DFT-PBEsol run on Ti₂CSn MAX phase, +2% uniaxial strain along [0001] finished: resistivity at 300 K = 14.6 μΩ cm
MACE-MPA-0 (machine-learned potential) run on theta-TaN [P-6m2] finished: volume = 10.9 Å³ per atom [experiment: volume 10.78 Å³/atom (diffraction)]
PET-OMat-S (machine-learned potential) run on gamma-TiAl [P4/mmm] (remark: without LO-TO splitting) finished: top optical phonon = 290 cm⁻¹
DFT-PBEsol run on fluorite-type platinum dialuminide [#225] finished: volume = 17.1 Å³ per atom [experiment: volume 17.20 Å³/atom (diffraction)]
SevenNet-0 (machine-learned potential) run on VZrTiN₃ [#107] finished: elastic constant C44 = 66.03 GPa, Poisson's ratio (Hill average) = 0.333, longitudinal speed of sound in a polycrystal = 7.817 km/s, transverse speed of sound in a polycrystal = 3.910 km/s, elastic Debye temperature = 598.4 K
DFT-PBEsol run on zircon-type lutetium orthovanadate, at 9 GPa finished: elastic constant C33 = 369.8 GPa, elastic constant C44 = 48.72 GPa, Poisson's ratio (Hill average) = 0.363, longitudinal speed of sound in a polycrystal = 6.323 km/s, transverse speed of sound in a polycrystal = 2.933 km/s, elastic Debye temperature = 429.2 K
DFT (LDA) run on PbGeSeTe [#160] (remark: without LO-TO splitting) finished: top optical phonon = 156 cm⁻¹
DFT-PBEsol run on Cd₂MgS₃ [#44] finished: elastic Debye temperature = 245.1 K
PBEsol+D3 run on chalcopyrite-type LiPN₂, at 10 GPa finished: hole mass (harmonic mean over directions) = 1.211 m_e
DFT-PBE run on SnGeO₄ [#109] finished: energy of mixing from SnO2 and GeO2 in the P42/mnm structure = 42.20 meV/atom
DFT-PBEsol run on cristobalite-type boron phosphate [#82] finished: shear modulus (Hill average) = 59.66 GPa, Young's modulus (Hill average) = 132.5 GPa, elastic constant C11 = 144.4 GPa, elastic constant C12 = -37.96 GPa, elastic constant C13 = 43.68 GPa
DFT-PBEsol run on α-yttrium dicarbide, -3% uniaxial strain along [001] finished: density of states within about 0.2 eV of the Fermi level = 0.236 states/eV per atom, mean Fermi velocity = 9.963 10⁵ m/s, Drude plasma energy (mean over directions) = 7.216 eV, Drude plasma energy (in the basal plane) = 6.608 eV, Drude plasma energy (along c) = 8.300 eV, resistivity times mean free path, ρλ (mean over directions) = 10.08 10⁻¹⁶ Ω m²
DFT-r2SCAN run on molybdenum [#229], at 7.5 GPa finished: volume = 15.3 Å³ per atom [experiment: Mo (Im-3m) at ambient pressure: volume 15.57 Å³/atom (diffraction)]
HSE06@PBE run on zinc-blende boron phosphide [#216] finished: computed band gap = 1.97 eV [experiment: band gap 2.2 eV (powder, optical spectroscopy)]
DFT-PBEsol run on CSi₃ [#160] finished: lowest optical phonon at the zone centre (negative if imaginary) = 132.4 cm⁻¹
DFT-PBEsol run on lithium hydrogen difluoride [#140] finished: lowest optical phonon at the zone centre (negative if imaginary) = -101.1 cm⁻¹
DFT-PBEsol run on TiHfCO [#123] finished: density of states within about 0.2 eV of the Fermi level = 0.390 states/eV per atom, mean Fermi velocity = 6.268 10⁵ m/s, shear modulus (Hill average) = 155.9 GPa, Young's modulus (Hill average) = 388.6 GPa, elastic constant C11 = 468.7 GPa, elastic constant C12 = 231.9 GPa
PET-OMAD-S (machine-learned potential) run on HfTi₂N₃ [#139] (remark: without LO-TO splitting) finished: top optical phonon = 599 cm⁻¹
DFT-PBEsol run on ZrTiN₂ [#187] finished: resistivity times mean free path, ρλ (in the basal plane) = 22.66 10⁻¹⁶ Ω m², resistivity times mean free path, ρλ (along c) = 8.041 10⁻¹⁶ Ω m²
PET-OMat-S (machine-learned potential) run on 6H-SiC [P63mc], started as P63mc (form 2) finished: lattice thermal conductivity across the c axis at 300 K = 360.0 W/(m K) [experiment: thermal conductivity 4.9 W/(cm K) (6H, in the basal plane, 298 K)]
DFT-PBEsol run on GaAl₂NP₂ [#156], -1.5% biaxial strain in the (0001) plane finished: energy relative to the unstrained cell = 5.136 meV/atom, mean in-plane stress, positive in tension = -3.279 GPa
PW91 run on B2 RuTi [Pm-3m] finished: volume = 14.6 Å³ per atom [experiment: volume 14.42 Å³/atom (diffraction)]
DFT-PBEsol run on HfSiC2 [P3m1], +3% uniaxial strain along [1-100] finished: energy relative to the unstrained cell = 6.815 meV/atom, uniaxial stress, positive in tension = 5.749 GPa
r2SCAN+rVV10 run on cubic barium fluoride, -3% biaxial strain in the (111) plane finished: volume = 18.8 Å³ per atom [experiment: unstrained BaF2 (Fm-3m): volume 19.86 Å³/atom (diffraction)]
DFT-PBEsol run on zinc-blende TiC [F-43m] finished: density = 3.867 g/cm³, mean distance to the nearest neighbour = 2.029 Å, lattice constant a = 4.685 Å, mean distance from the Ti site to its 4 nearest neighbours = 2.029 Å [experiment: TiC (fcc, Fm-3m): density 4.93 g/cm³]
DFT (LDA) run on sodium zinc antimonide [#129] finished: volume = 22.6 Å³ per atom [experiment: volume 24.61 Å³/atom (diffraction)]
DFT (LDA) run on MoRu₂Al [#225] (remark: without LO-TO splitting) finished: top optical phonon = 322 cm⁻¹
DFT-PBEsol run on GaAlP₂ [#115], +1.2% biaxial strain in the (110) plane finished: bulk modulus = 82 GPa
HSE06@PBE run on cadmium dolomite (CdMgC₂O₆) finished: computed band gap = 5.67 eV
DFT-PBEsol run on NbW [#123], 3 + 3 superlattice finished: density of states within about 0.4 eV of the Fermi level = 0.628 states/eV per atom, Drude plasma energy (mean over directions) = 7.145 eV, Drude plasma energy (in the basal plane) = 7.587 eV, Drude plasma energy (along c) = 6.168 eV, resistivity times mean free path, ρλ (mean over directions) = 7.708 10⁻¹⁶ Ω m², resistivity times mean free path, ρλ (in the basal plane) = 6.885 10⁻¹⁶ Ω m²
PET-MAD-S 1.6 (machine-learned potential) run on RbSnAs [#186] finished: energy of formation = -0.49 eV per atom
DFT-r2SCAN run on A15 Mo3Si [Pm-3n] finished: computed band gap = 0.00 eV [experiment: band gap 0 eV (a metal, no gap)]